orthorhombic Ba2SiO4 in Pnma
functional: GGA-PBEsol
length of lattice vector a: 7.488 angstrom
unit-cell edge length b: 5.768 angstrom
unit cell dimension c: 10.22 angstrom
volumetric mass density: 5.519 g/cm3
⟨dNN⟩: 1.930 angstrom
minimum first-shell distance around Ba: 2.622 angstrom
expt.: a = 7.507, b = 5.811, c = 10.22 Å (powder XRD, on the paper's own axes), density = 5.48 g/cm³ (Eu2+-activated phosphor)

NbW3C2N2 in Pmm2, +1% biaxial strain parallel to (001)
functional: r²SCAN
length of lattice vector a: 2.956 angstrom
unit-cell edge length b: 5.744 angstrom
unit cell dimension c: 5.027 angstrom
volumetric mass density: 13.55 g/cm3
⟨dNN⟩: 2.189 angstrom
minimum first-shell distance around C: 2.154 angstrom

MgY4ScOs2 in R-3m, external pressure of 1.5 GPa
functional: GGA-PBE
length of lattice vector a: 4.985 angstrom
unit cell dimension c: 24.59 angstrom
volumetric mass density: 7.584 g/cm3
⟨dNN⟩: 3.032 angstrom
minimum first-shell distance around Os: 3.017 angstrom
maximum distance from Os to its first-shell neighbors: 3.577 angstrom

BaPt2S3 in P41212
functional: GGA-PBE
length of lattice vector a: 6.867 angstrom
unit cell dimension c: 12.40 angstrom
volumetric mass density: 7.085 g/cm3
⟨dNN⟩: 2.472 angstrom
minimum first-shell distance around Pt: 2.312 angstrom
maximum distance from Pt to its first-shell neighbors: 2.354 angstrom
expt.: a = 6.765, c = 12.349 Å (diffraction)

In3AlP2Sb2 in R3m
functional: GGA-PBEsol
length of lattice vector a: 4.300 angstrom
unit cell dimension c: 42.64 angstrom
volumetric mass density: 4.938 g/cm3
⟨dNN⟩: 2.609 angstrom

Hf3ZrO8 in Amm2
functional: GGA-PBEsol
length of lattice vector a: 3.561 angstrom
unit-cell edge length b: 7.120 angstrom
unit cell dimension c: 10.28 angstrom
volumetric mass density: 9.611 g/cm3
⟨dNN⟩: 2.061 angstrom
minimum first-shell distance around Zr: 2.071 angstrom

Hg4Zn4S7Se in P3m1, -3% [0001] uniaxial strain
functional: GGA-PBE
length of lattice vector a: 4.089 angstrom
unit cell dimension c: 26.05 angstrom
volumetric mass density: 6.020 g/cm3
⟨dNN⟩: 2.439 angstrom
minimum first-shell distance around Zn: 2.329 angstrom
maximum distance from Zn to its first-shell neighbors: 2.482 angstrom

Se2SiO6 in P21/c
functional: LDA
length of lattice vector a: 4.905 angstrom
unit-cell edge length b: 6.485 angstrom
unit cell dimension c: 8.482 angstrom
volumetric mass density: 4.199 g/cm3
⟨dNN⟩: 1.732 angstrom
angle between the a and c axes of the conventional cell: 124.2 deg

Pb2PtMoF12 in C2/m
functional: GGA-PBE
length of lattice vector a: 6.894 angstrom
unit-cell edge length b: 7.452 angstrom
unit cell dimension c: 10.10 angstrom
volumetric mass density: 6.211 g/cm3
⟨dNN⟩: 2.039 angstrom
angle between the a and c axes of the conventional cell: 105.9 deg

HfZrN2 in Amm2
functional: GGA-PBEsol
length of lattice vector a: 5.413 angstrom
unit-cell edge length b: 3.142 angstrom
unit cell dimension c: 5.441 angstrom
volumetric mass density: 10.69 g/cm3
⟨dNN⟩: 2.256 angstrom

GeSi9C2 in P3m1, +1.5% biaxial strain in the (0001) plane
functional: GGA-PBE
length of lattice vector a: 3.703 angstrom
unit cell dimension c: 18.22 angstrom
volumetric mass density: 2.681 g/cm3
⟨dNN⟩: 2.176 angstrom
minimum first-shell distance around Ge: 2.346 angstrom
maximum distance from Ge to its first-shell neighbors: 2.413 angstrom

NbSbBr in P3m1, +0.5% biaxial strain in the (0001) plane
functional: PBE+D3(BJ)
length of lattice vector a: 3.260 angstrom
unit cell dimension c: 7.563 angstrom
volumetric mass density: 7.029 g/cm3
⟨dNN⟩: 2.742 angstrom
minimum first-shell distance around Sb: 2.965 angstrom
maximum distance from Sb to its first-shell neighbors: 3.260 angstrom

ZrSiC2 in P3m1
functional: GGA-PBE
length of lattice vector a: 3.326 angstrom
unit cell dimension c: 11.24 angstrom
volumetric mass density: 4.419 g/cm3
⟨dNN⟩: 2.000 angstrom

Hf3ZrSe8 in Amm2, -1.5% biaxial strain in the (001) plane
functional: GGA-PBEsol
length of lattice vector a: 4.502 angstrom
unit-cell edge length b: 8.980 angstrom
unit cell dimension c: 13.40 angstrom
volumetric mass density: 7.716 g/cm3
⟨dNN⟩: 2.632 angstrom
minimum first-shell distance around Se: 2.626 angstrom

Zr4WC5 in R-3m, +1% biaxial strain parallel to (0001)
functional: r²SCAN
length of lattice vector a: 3.306 angstrom
unit cell dimension c: 39.94 angstrom
volumetric mass density: 8.020 g/cm3
⟨dNN⟩: 2.312 angstrom
minimum first-shell distance around C: 2.240 angstrom
maximum distance from C to its first-shell neighbors: 2.362 angstrom

ZrNbMoN3 in P21/m, +2% [001] uniaxial strain
functional: GGA-PBEsol
length of lattice vector a: 5.136 angstrom
unit-cell edge length b: 5.502 angstrom
unit cell dimension c: 5.259 angstrom
volumetric mass density: 8.344 g/cm3
⟨dNN⟩: 2.177 angstrom
minimum first-shell distance around N: 2.154 angstrom

LaFe9In2 in P4/mbm
functional: GGA-PBE
length of lattice vector a: 8.475 angstrom
unit cell dimension c: 5.062 angstrom

Mo4S2SeTe5 in P3m1, +1% [11-20] uniaxial strain
functional: rev-vdW-DF2
length of lattice vector a: 3.414 angstrom
volumetric mass density: 7.072 g/cm3
⟨dNN⟩: 2.599 angstrom
minimum first-shell distance around Se: 2.550 angstrom
maximum distance from Se to its first-shell neighbors: 2.557 angstrom
average lateral strain: -0.234 %

Ti3CrMo2N6 in P-6
functional: GGA-PBEsol
length of lattice vector a: 5.000 angstrom
unit cell dimension c: 5.531 angstrom
volumetric mass density: 6.538 g/cm3
⟨dNN⟩: 1.987 angstrom

EuCoGe in Pnma
functional: PBE+U
length of lattice vector a: 7.427 angstrom
unit-cell edge length b: 4.472 angstrom
unit cell dimension c: 6.864 angstrom

IrPtSi2 in P21/m, +0.75% biaxial strain parallel to (001)
functional: GGA-PBE
length of lattice vector a: 5.514 angstrom
unit-cell edge length b: 3.606 angstrom
unit cell dimension c: 6.057 angstrom
volumetric mass density: 12.23 g/cm3
⟨dNN⟩: 2.426 angstrom
minimum first-shell distance around Ir: 2.412 angstrom

Dy2Co3Ge5 in C2/c
functional: GGA-PBE
length of lattice vector a: 11.06 angstrom
unit-cell edge length b: 11.79 angstrom
unit cell dimension c: 5.739 angstrom
angle between the a and c axes of the conventional cell: 119.3 deg

orthorhombic Ni2Ge, -3% biaxial strain parallel to (100)
functional: GGA-PBE
length of lattice vector a: 5.442 angstrom
unit-cell edge length b: 3.717 angstrom
unit cell dimension c: 7.060 angstrom
volumetric mass density: 8.840 g/cm3
⟨dNN⟩: 2.348 angstrom
minimum first-shell distance around Ge: 2.308 angstrom

LiSbZr2Se6 in Pmm2, external pressure of 2 GPa
functional: GGA-PBEsol
length of lattice vector a: 5.063 angstrom
unit-cell edge length b: 10.24 angstrom
unit cell dimension c: 5.227 angstrom
volumetric mass density: 4.809 g/cm3
⟨dNN⟩: 2.564 angstrom
average Sb-site bond length (4 nearest neighbors): 2.733 angstrom

GeSi2 in Imma
functional: GGA-PBEsol
length of lattice vector a: 3.892 angstrom
unit-cell edge length b: 3.895 angstrom
unit cell dimension c: 16.52 angstrom
volumetric mass density: 3.417 g/cm3
⟨dNN⟩: 2.372 angstrom

Ti5Ge3 in P63/mcm
functional: GGA-PBEsol
length of lattice vector a: 7.499 angstrom
unit cell dimension c: 5.146 angstrom
volumetric mass density: 6.059 g/cm3
⟨dNN⟩: 2.567 angstrom
minimum first-shell distance around Ti: 2.565 angstrom
maximum distance from Ti to its first-shell neighbors: 3.249 angstrom
expt.: a = 7.537, c = 5.223 Å (Mn5Si3 type, X-ray diffraction)

Cu2SSe in P3m1, +0.75% biaxial strain parallel to (0001)
functional: LDA
length of lattice vector a: 3.813 angstrom
unit cell dimension c: 16.58 angstrom
volumetric mass density: 5.682 g/cm3
⟨dNN⟩: 2.252 angstrom
minimum first-shell distance around Cu: 2.204 angstrom
maximum distance from Cu to its first-shell neighbors: 2.345 angstrom

Mg3Zn2CdS3Se3 in P31m, +2.4% [0001] uniaxial strain
functional: GGA-PBEsol
length of lattice vector a: 6.983 angstrom
unit cell dimension c: 6.713 angstrom
volumetric mass density: 3.802 g/cm3
⟨dNN⟩: 2.418 angstrom
minimum first-shell distance around Se: 2.442 angstrom
maximum distance from Se to its first-shell neighbors: 2.626 angstrom

Ni6BSi2 in P-62m, -1% biaxial strain parallel to (0001)
functional: GGA-PBE
length of lattice vector a: 6.073 angstrom
unit cell dimension c: 2.905 angstrom
volumetric mass density: 7.502 g/cm3
⟨dNN⟩: 2.232 angstrom
minimum first-shell distance around Ni: 2.076 angstrom
maximum distance from Ni to its first-shell neighbors: 2.905 angstrom
expt.: unstrained Ni6BSi2 (Fe2P type, P-62m): a = 6.105, c = 2.895 Å

beta-tridymite SiO2 in P63/mmc
functional: GGA-PBEsol
length of lattice vector a: 5.286 angstrom
unit cell dimension c: 8.626 angstrom
volumetric mass density: 1.912 g/cm3
⟨dNN⟩: 1.618 angstrom
expt.: a = 5.03, c = 8.22 Å (high-tridymite, hexagonal), density = 2.2 g/cm³ (high tridymite, high-temperature form)

Ga2PAs in P3m1, -3% biaxial strain in the (0001) plane
functional: GGA-PBEsol
length of lattice vector a: 3.791 angstrom
unit cell dimension c: 6.527 angstrom
volumetric mass density: 5.014 g/cm3
⟨dNN⟩: 2.348 angstrom
minimum first-shell distance around As: 2.377 angstrom
maximum distance from As to its first-shell neighbors: 2.443 angstrom

AuAgGa4 in Pmn21, +0.8% biaxial strain parallel to (010)
functional: GGA-PBEsol
length of lattice vector a: 3.594 angstrom
unit-cell edge length b: 6.951 angstrom
unit cell dimension c: 8.514 angstrom
volumetric mass density: 9.115 g/cm3
⟨dNN⟩: 2.655 angstrom
minimum first-shell distance around Au: 2.594 angstrom